Computed values

| formula | space group | system | theory | remark | result | expt. |
|---|---|---|---|---|---|---|
| monoclinic InSe | C2/m | sheet, 4 layers | PBE+D3(BJ) | - | cleaving energy 0.54 J m-2 | - |
| Ga2Tl2STe3 | Cmcm, no. 63 | - | LDA | doubtful: it includes the strain energy of another functional's geometry | formation energy per atom -0.34 eV atom⁻¹ | - |
| IrRu2 | - | film, in (0001) orientation,, thickness ≈ 13 Å, indexed as {111} in the underlying cubic cell | PBEsol | - | lattice parameter along the a axis 2.675 Å; mean NN distance 2.638 Å; distance between the outermost atomic planes 10.85 Å | - |
| Mg8S4Se3Te | P3m1 | - | r2SCAN | - | lattice parameter along the a axis 4.142 Å; cell length c 27.08 Å | - |
| In3GaSe2S2 | R3m | Te substituting for Se (next to 3 In), 1 in 8 | PBE+D3(BJ) | - | lattice parameter along the a axis 3.906 Å; cell length c 48.75 Å; mean dopant-site bond length (CN = 3) 2.787 Å; relative change in volume per atom 1.403 % | - |
| NbTa3N4 | Cmm2, no. 35 | - | PBEsol | doubtful: it includes the strain energy of another functional's geometry | formation energy per atom -1.36 eV atom⁻¹ | - |
| L11 PtCu | R-3m | (11-20) surface, 5.5 Å film | PBEsol | doubtful | density of states within about 0.2 eV of the Fermi energy 0.726 states/eV per atom | - |
| PdSeS | Pca21, no. 29 | Te incorporated on the Se sublattice (TeSe), 1 in every 8 substituted | PBEsol | - | theoretical occupied-unoccupied gap 0.000 eV | - |
| Ti3Hf | - | film, in (0001) orientation,, thickness of about 9 Å, with substitution of the outermost Hf by In | PBEsol | - | mean NN distance 2.765 Å; distance between the outermost atomic planes 7.483 Å; distance from a substituent to the closest unsubstituted atom of the slab 3.007 Å | - |
| TaWCo3Cu | R3m | neutral Co-on-Ta antisite, 24-atom cell, from the pure elements | PET-OMat-S (machine-learned potential) | - | formation energy 1.00 eV | - |
| Ca4SeS3O12 | Pm, no. 6 | - | PBE | - | V/N 14.5 Å3/atom | - |
| AlCo | R-3m, no. 166 | neutral Al vacancy defect (VAl), supercell of 32 atoms | PBEsol | doubtful | total spin moment per cell 11.61 μB | - |
| AlB5As6 | Pm | neutral As vacancy (site 4 of 6), 24-atom cell | PBEsol | doubtful: the moment doesn't fit the electron count, so bands are partly filled on this k-mesh | theoretical occupied-unoccupied gap 0.000 eV | - |
| TiZr2HfSi4 | Pm, no. 6 | Na incorporated on the Zr sublattice (NaZr) (site 1 of 2), 1 in every 8 substituted | r2SCAN | - | density of states within about 0.4 eV of the Fermi energy 0.363 states/eV per atom | - |
| β-TaNO | - | neutral O vacancy defect (VO), relative to the pure elements, supercell of 24 atoms | PBEsol | doubtful: it includes the strain energy of another functional's geometry | formation energy 5.70 eV | - |
| (1 1 0)-oriented LT-PtTiGe surface | - | film 10.5 angstroms in thickness | HSE06 | - | electron affinity χ 4.08 eV | - |
| Cd2LiAg3 | P-3m1, no. 164 | - | LDA | - | formation energy per atom -0.17 eV atom⁻¹ | - |
| Li5CuCl6 | P3m1 | Cd substituting for Li (site 2 of 5), 1 in 15 | RPBE | - | total spin moment per cell 0.996 μB; maximum local spin moment 0.331 μB | - |
| Zr2Si3Ge | Pm | - | PBEsol | - | density of states within about 0.4 eV of the Fermi energy 0.257 states/eV per atom; ΔH_mix relative to ZrGe2 (Cmcm) and ZrSi2 (Cmcm) 4.899 meV atom⁻¹ | - |
| Ga3PAsSb | P3m1, no. 156 | - | LDA | - | density of states within about 0.4 eV of the Fermi energy 0.051 states/eV per atom | - |
| Sn2CuPt | P-6m2, no. 187 | neutral Sn vacancy defect (VSn) (next to 6 Pt), relative to the pure elements, supercell of 32 atoms | PBE | doubtful: it includes the strain energy of another functional's geometry | formation energy 2.26 eV | - |
| KYF4 | R-3m | - | SevenNet-l3i5 (machine-learned potential) | - | V/N 16.6 Å3/atom | KYF4 (P32): volume = 15.83 Å³/atom (293 K, diffraction) |
| (11-20)-oriented AlInPAs surface | R3m, no. 160 | film 8.2 angstroms in thickness | HSE06@PBE | - | theoretical energy band gap 1.99 eV | - |
| beta-Si3N4 | - | - | r2SCAN | - | V/N 10.4 Å3/atom | volume = 10.39 Å³/atom (150 K, diffraction) |